Calculated properties

With PBE0-1/3, we obtain for LiLuNiPb in F-43m (+1.5% biaxial strain in the (001) plane) (remark: doubtful: the k-points may have missed a band edge, or a crossing of bands) a calculated electronic band gap of 1.02 eV. Calculations on TiCo6Ge6 in P6/mmm with r²SCAN yield a DOS within ~0.4 eV of E_F of 0.632 states/eV per atom. Calculations on In1 Sb1 Te1 Zn1 in R3m (using the ZnInAsTe cell parameters) with optPBE-vdW (remark: doubtful: the gap is so narrow that the bands may be inverted) yield a directionally averaged hole effective mass (harmonic mean) of 0.078 m₀. Calculations on Co2 Mg1 Si1 in Fm-3m with PET-OMat-S (machine-learned potential) yield a heat of formation of -0.31 eV atom⁻¹. With rev-vdW-DF2, we obtain for Se10 Sn3 Zr2 in C2/m ([010] axis strained uniaxially by +1.6%) an energy relative to the unstrained structure of 1.877 meV/atom and an applied uniaxial stress (σ > 0 for tension) of 1.429 GPa. Calculations on C8H12O4 in P-1 (at 6 GPa) with optB88-vdW yield an electron band mass of 2.98 m₀. With HSE, we obtain for ScNi2Cd in Fm-3m a calculated electronic band gap of 0.00 eV. In experiments on NiTiO3 (R-3) at ambient pressure, the saturation moment per atom is 0.446 μB (in a saturating field, 1.5 K, pulsed-field magnetisation). With PBEsol+SOC, we obtain for ilmenite nickel titanium oxide in R-3 (at 4 GPa) a magnetic moment per atom of 0.40 Bohr magnetons per atom. Calculations on Ga2In2As3Sb in P3m1 with HISS yield a C44 of 31.29 GPa, a Voigt-Reuss-Hill Poisson ratio ν_VRH of 0.258, a theoretical Vickers hardness (H_v, empirical model) of 5.692 GPa, a polycrystalline P-wave velocity of 4.550 km/s, a transverse sound velocity v_t of the polycrystalline aggregate of 2.600 km/s and a Debye characteristic temperature from elastic data of 288.0 K. Calculations on MnP-type PdGe in Pnma (at 7.5 GPa) with r²SCAN yield a DOS within ~0.2 eV of E_F of 0.221 states/eV per atom. With r2SCAN+rVV10, we obtain for Ge2 Pt1 Se2 Te2 in C2/m an average volume per atom of 25.3 Å³ per atom. Calculations on Au1 H2 Li1 S2 in Pm with GGA-PBEsol yield an a-axis length of 4.568 Å, a c-axis length of 4.808 Å, a crystal density of 4.787 g/cm^3, a mean nearest-neighbour distance of 1.716 Å, a lattice angle β of the conventional cell of 94.45 deg and a d_min(Li–first shell) of 2.464 Å. Calculations on F1 Nb1 O3 Tl2 in I4mm ([100] axis strained uniaxially by -0.5%) with GGA-PBEsol yield an average volume per atom of 16.5 Å³ per atom. With GGA-PBEsol, we obtain for Ag1 Hf3 Mn2 in P4/mmm (remark: doubtful: two programs disagree under PBEsol) an optical constant k at λ = 193 nm of 2.421. Calculations on Au1 Fe8 in Immm (ferromagnetic configuration) with LDA yield a magnetic moment per atom of 2.22 Bohr magnetons per atom. Calculations on Ag2 Cu3 Pd1 Sn2 in Pm with r²SCAN yield a mean distance between the palladium site and the 12 closest atoms of 2.820 Å. With PET-OMAD-S (machine-learned potential), we obtain for Ga1 Hf4 N2 Zn1 in P-6m2 ([11-20] axis strained uniaxially by +3%) an energy relative to the unstrained structure of 7.901 meV/atom and an applied uniaxial stress (σ > 0 for tension) of 5.489 GPa. With LDA, we obtain for Mo1 S4 Ti1 in P-6m2 (biaxially strained by +1% in the (0001) plane) a calculated electronic band gap of 0.00 eV. Calculations on Cr8 Hf2 Ta1 Ti1 in P-4m2 with r²SCAN yield a C33 of 312.9 GPa, a C44 of 93.29 GPa, a Voigt-Reuss-Hill Poisson ratio ν_VRH of 0.330, a polycrystalline P-wave velocity of 5.776 km/s, a transverse sound velocity v_t of the polycrystalline aggregate of 2.911 km/s and a Debye characteristic temperature from elastic data of 402.9 K. Calculations on In2 Te1 in Cmcm (at 2 GPa) with HSE yield an average volume per atom of 29.1 Å³ per atom. With GGA-PBEsol, we obtain for Co1 Ge1 Mo1 in P6_3mc (at 6 GPa) an average volume per atom of 12.9 Å³ per atom. Calculations on Cr1 K1 O6 Te1 in P312 (at 5 GPa) with mTASK yield a directionally averaged hole effective mass (harmonic mean) of 2.471 m₀ and a largest local magnetic moment (spin contribution) of 1.434 μB. With HSEsol, we obtain for Hg1 Se1 Te1 Zn1 in Pmm2 a calculated electronic band gap of 0.57 eV. Calculations on Ba2 O1 S3 Sn1 in Immm with SevenNet-0+D3(BJ) (machine-learned potential) yield a wavenumber of the lowest-lying optical phonon at the Brillouin zone centre (negative if imaginary) of -96.69 cm-1. Calculations on iron(III) oxybromide (FeOBr) in P2/c with LDA yield an average volume per atom of 16.0 Å³ per atom. With GGA-PBEsol, we obtain for SRO (SrRuO3) in P6_3mc a wavenumber of the lowest-lying optical phonon at the Brillouin zone centre (negative if imaginary) of -109.8 cm-1. With GGA-PBEsol, we obtain for Mg6 Se1 Te5 in C2/m ([010] axis strained uniaxially by -2.4%) (remark: doubtful) an electron band mass of 0.22 m₀. Calculations on ScPt5In2 in I4/mmm with LDA yield a DOS within ~0.2 eV of E_F of 0.278 states/eV per atom. Calculations on TaAg in P4/nmm with r²SCAN yield a heat of formation of 0.31 eV atom⁻¹. With r²SCAN, we obtain for Au2 Cu1 Te4 Zr1 in I-42m a crystal density of 7.225 g/cm^3, a mean nearest-neighbour distance of 2.638 Å, an a-axis length of 6.267 Å, a c-axis length of 12.39 Å and a mean distance between the zirconium site and the 4 closest atoms of 2.777 Å. With GGA-PBEsol, we obtain for Cd6 S3 Se4 Sn1 in R3m a heat of formation of -0.49 eV atom⁻¹. Calculations on Cu1 Ga1 Hg2 Se4 in Cm with PET-OMAD-S (machine-learned potential) yield a shear modulus (VRH average) of 16.14 GPa, a VRH-averaged elastic modulus E of 43.86 GPa, a Voigt-Reuss-Hill Poisson ratio ν_VRH of 0.358, a polycrystalline P-wave velocity of 3.211 km/s, a transverse sound velocity v_t of the polycrystalline aggregate of 1.508 km/s and a Debye characteristic temperature from elastic data of 173.2 K.